Simulation summary

We ran DFT-PBE on Zn substituting for Si (next to 1 Mo, 5 Pt and 2 Si) in MoPt2Si3 (Pmc21) (1 in 12) (remark: doubtful: it includes the strain energy of another functional's geometry) and found that its substitutional energy is 0.69 eV.

When a neutral Ge-on-Sn antisite defect (GeSn) (site 3 of 3) in Sn3Ge4Si5 (P3m1) (36-atom cell, from the pure elements) is calculated with DFT (r2SCAN), the formation energy E_f is -0.34 eV.

We ran rev-vdW-DF2 on a 2D sheet of α-GeS (2 layers) and found that its average nearest-neighbor distance is 2.436 Å, its distance between the outermost atomic planes is 7.879 Å and its mean interlayer spacing ⟨d⟩ is 5.252 Å.

When Zn2NCl (R3m) is calculated with hybrid DFT (HSE06), the calculated direct gap E_g,dir is 1.153 eV. As measured, Zn2NCl (Pna21) has a band gap of 3.21 eV.

We ran PBE+D3 on neutral interstitial Li (Li_{i}) in SeS2 (C2) (24-atom cell) and found that its net spin magnetic moment per cell is 0.999 Bohr magnetons and its maximum local spin moment is 0.267 Bohr magnetons.

We ran MACE-MPA-0 (machine-learned potential) on a (111)-oriented surface of AuCu3-type MgPd3 (9.0 Å film) and found that its surface formation energy is 1.23 J m⁻².

We ran hybrid DFT (HSE06) on the (010) surface of Ge5SSeTe3 (Cm) (6.2 Å film) and found that its calculated band gap E_g is 1.12 eV.

When the (110) surface of Ti2VC2N (I4mm) (8.4 Å film) is calculated with DFT-PBEsol, the work function Φ is 3.72 eV.